Simulation summary

Compound; Space group; System; experimental value; Functional; Remark; Result
ordered In1.5Al0.5O3; R3, No. 146; neutral V_In defect (site 3 of 3), 40-atom cell, chemical potentials of the pure elements; -; DFT (r2SCAN); doubtful: it includes the strain energy of another functional's geometry; defect formation energy 8.52 eV
2H-GaAs; -; Sc_Ga defect, 1-in-24 replacement; -; DFT (LDA); doubtful: it includes the strain energy of another functional's geometry; substitution energy -0.59 eV
MoReS2Te2; Imm2; As substituting for Te (next to 1 Mo and 2 Re), 1 in 8; -; DFT (r2SCAN); -; density of states within about 0.4 eV of the Fermi level 0.349 states/eV per atom
Co2NiSi6(100); I4/mmm, No. 139; slab thickness = 3.8 Å; -; DFT-PBEsol; -; density of states within about 0.2 eV of the Fermi level 0.508 states/eV per atom
ZrO2; -; (001)-oriented slab, about 8 Å thick, with hafnium in place of the outermost zirconium; -; DFT (LDA); -; electron affinity 2.58 eV
ordered In0.5Ga0.5Se; P-3m1, No. 164; two-dimensional (2D) nanosheet, 1-layer-thick film; -; r²SCAN+D4; doubtful; ionization energy 6.36 eV
ε-GaTe; P-6m2; sheet, 2 layers; GaTe (C2/m): band gap = 1.67 eV (nanostructure, 4 layers, room-temperature photoluminescence peak); hybrid DFT (HSE06); -; calculated band gap 1.47 eV
ordered Sn0.5Si0.5O2(010); P21212, No. 18; slab thickness = 9.8 Å; -; DFT (LDA); doubtful: it includes the strain energy of another functional's geometry; surface energy 1.32 J/m2